According to rVV10, a 2D sheet of monoclinic ordered HfS0.5Se1.5 (#10) (2L) has a theoretical smallest direct gap of 0.679 eV. When bulk HfS0.5Se1.5 (alloy, P-3m1) is measured, the band gap is 1.35 eV (300 K, optical absorption edge).
At the HSE06 level, the (10-10) surface of rhombohedral AcOH (#166) (3.6 Å slab) shows a theoretical smallest direct gap of 3.939 eV.
According to HSE06, the (010) surface of monoclinic In3P2As (#9) (6.3 Å slab) has a theoretical smallest direct gap of 1.606 eV.
At the HSE06 level, the (100) surface of BiInO3 (Pna21) (8.9 Å film) shows a theoretical smallest direct gap of 3.541 eV.
At the HSE12 level, the (11-20) surface of SnGe4Se2Te3 (R3m) (8.3 Å film) shows a theoretical smallest direct gap of 1.353 eV.
According to PBEsol, Sc2InN3 (C2/c) has a theoretical smallest direct gap of 1.487 eV.
According to HISS, the (100) surface of β-LaS2 (8.0 Å slab) (remark: doubtful: the cells may differ in a second way, such as a distortion that only some of them made, so their differences needn't come from the stated change) has a theoretical smallest direct gap of 3.021 eV.
At the HSE06+D3 level, a 2D sheet of monoclinic LiZnCl3 (#12) (2L) shows a theoretical smallest direct gap of 6.107 eV.
According to vdW-DF-cx, a (11-20) film of KCuTe (about 11 Å thick (on the ordered crystal's own axes), with Cs for the outermost K) has a theoretical smallest direct gap of 1.278 eV.
According to HSE06, the (11-20) surface of rhombohedral ordered Mg0.25Hg0.5Zn0.25Te (#160) (9.0 Å slab) has a theoretical smallest direct gap of 1.857 eV.
According to GW (G0W0 from r2SCAN), the (100) surface of RbLi2F3 (I4/mmm) (3.9 Å film) (remark: doubtful) has a theoretical smallest direct gap of 9.969 eV.
According to BLYP, the (110) surface of tetragonal ordered Mg0.5Zn0.5S (#122) (5.9 Å slab) has a theoretical smallest direct gap of 3.041 eV.
According to LDA, vacancy-ordered double perovskite Cs2TeBr6 has a theoretical smallest direct gap of 2.309 eV.
According to HSE06, the (110) surface of Sr4PbS5 (I4/m) (20.0 Å film) has a theoretical smallest direct gap of 3.105 eV.
At the LDA level, AgTeI (C2/m) shows a theoretical smallest direct gap of 0.577 eV.
At the HSE03 level, the (100) surface of orthorhombic SrZnO2 (#62) (5.8 Å slab) (remark: doubtful: the cells may differ in a second way, such as a distortion that only some of them made, so their differences needn't come from the stated change) shows a theoretical smallest direct gap of 2.752 eV. Measurements on SrZnO2 (Pnma) find a band gap of 3.95 eV (nanostructure, optical absorption edge).
At the PBEsol level, monoclinic ScMoO4F (#12) shows a theoretical smallest direct gap of 3.707 eV.
According to HSE06, the (10-11) surface of trigonal MgBe2P2 (#164) (14.0 Å slab) has a theoretical smallest direct gap of 2.360 eV.
At the rev-vdW-DF2 level, a 2D sheet of monoclinic TiGeTe6 (#12) (1-layer slab) shows a theoretical smallest direct gap of 0.500 eV.
According to HISS+SOC, the (110) surface of tetragonal ordered PbSnS1.5Se0.5 (#99) (8.8 Å slab) has a theoretical smallest direct gap of 0.990 eV.
At the HSE06 level, orthorhombic Hf2N2Se (#71) shows a theoretical smallest direct gap of 2.929 eV.
At the HSE06 level, the (0001) surface of RbMo3Se3 (P63/m) (4.5 Å film) shows a theoretical smallest direct gap of 0.694 eV.
At the HSE06 level, the (100) surface of NaAuO2 (Cmcm) (5.4 Å film) shows a theoretical smallest direct gap of 2.764 eV.
At the HSE06 level, the (100) surface of orthorhombic Ga3AlBAs5 (#44) (3.8 Å slab) shows a theoretical smallest direct gap of 1.984 eV.
According to HSE06+D3, a 2D sheet of monoclinic PoHgSe2 (#12) (1-layer slab) has a theoretical smallest direct gap of 2.242 eV and a hole conductivity effective mass (directional harmonic mean) of 2.517 m0.
According to HSE06, the (010) surface of monoclinic Pb5HgTe6 (#12) (13.5 Å slab) has a theoretical smallest direct gap of 1.413 eV.
According to PBEsol, triclinic CaSbO4 (#2) has a theoretical smallest direct gap of 2.521 eV.
At the r2SCAN level, rhombohedral ordered Mg0.4Zn0.6Se0.4Te0.6 (#160) shows a theoretical smallest direct gap of 1.200 eV.
At the HSE06+D3 level, monoclinic SnTeS4 (#12) shows a theoretical smallest direct gap of 1.679 eV.
At the HISS level, the (010) surface of monoclinic YHOSe (#11) (17.8 Å slab) shows a theoretical smallest direct gap of 3.727 eV.
At the HSE06 level, the (100) surface of tetragonal BaCdAsF (#129) (8.8 Å slab) shows a theoretical smallest direct gap of 1.622 eV.
According to HSE06, the (010) surface of monoclinic Sr2LuBiO6 (#14) (8.9 Å slab) has a theoretical smallest direct gap of 2.389 eV.